DFT results

According to HSE, vanadyl molybdate (VMoO5) in #129 has a volume of 14.7 Å^3/atom. Experimentally, VMoO5 (P4/n) has a volume of 13.30 Å³/atom (diffraction). According to r²SCAN, ZrNbV3Mo in #160 has a volume of 16.2 Å^3/atom. At the r2SCAN+rVV10 level, In4Sn in R-3m shows a volume of 26.0 Å^3/atom. According to r²SCAN, aluminum antimonate (AlSbO4) in #65 has a volume of 10.2 Å^3/atom. At the r²SCAN level, CaGeSeO6 in #188 shows a volume of 11.7 Å^3/atom. According to r²SCAN, CuBe4Al in #216 has a volume of 9.5 Å^3/atom. According to r²SCAN, MgCd2Sb2 in #137 has a volume of 30.4 Å^3/atom. According to r2SCAN+rVV10, K2CdZnP2 in Pmma has a volume of 25.5 Å^3/atom. At the HSE level, Cu4B4TeSe7 in #1 shows a volume of 17.6 Å^3/atom. According to r2SCAN+U, MgV3O6 in #1 has a volume of 11.2 Å^3/atom. At the r2SCANh level, NdTiSbO6 in P312 shows a volume of 13.2 Å^3/atom. At the r2SCAN+rVV10 level, lithium zinc bromide (Li2ZnBr4) in #62 shows a volume of 26.7 Å^3/atom. In experiments on it, the volume is 24.79 Å³/atom (diffraction). At the r²SCAN level, LaNiBC in #129 shows a volume of 13.9 Å^3/atom. According to HSE, Cs8Pb7CdO12 in #146 has a volume of 27.9 Å^3/atom. According to r²SCAN, LiAgIn2Te4 in #121 has a volume of 33.5 Å^3/atom. According to r2SCAN+rVV10, ZnP8Te in #11 has a volume of 22.1 Å^3/atom. According to r²SCAN, Sr2CaOs9Pt3Sb36 in #147 has a volume of 24.4 Å^3/atom. According to r2SCAN+rVV10, NaLiPbSnBi6 in P21/m has a volume of 30.9 Å^3/atom. At the HSE level, delafossite CuRhO2 in #166 shows a volume of 11.7 Å^3/atom. As measured, CuRhO2 (R-3m) has a volume of 11.71 Å³/atom (diffraction). At the r²SCAN level, Rb6Cr7Te10 in #38 shows a volume of 35.5 Å^3/atom. At the r2SCAN+rVV10 level, HgCdAsI in #33 shows a volume of 33.7 Å^3/atom. According to r²SCAN, Li2TiS3 in #148 has a volume of 16.3 Å^3/atom. At the r2SCAN+U level, vanadyl arsenate (VO(AsO4)) in #62 shows a volume of 13.0 Å^3/atom. In experiments on VO(AsO4) (P21/c), the volume is 11.92 Å³/atom (298 K, diffraction). At the r²SCAN level, Ti2NbPt3Al2Ge in #44 shows a volume of 18.0 Å^3/atom.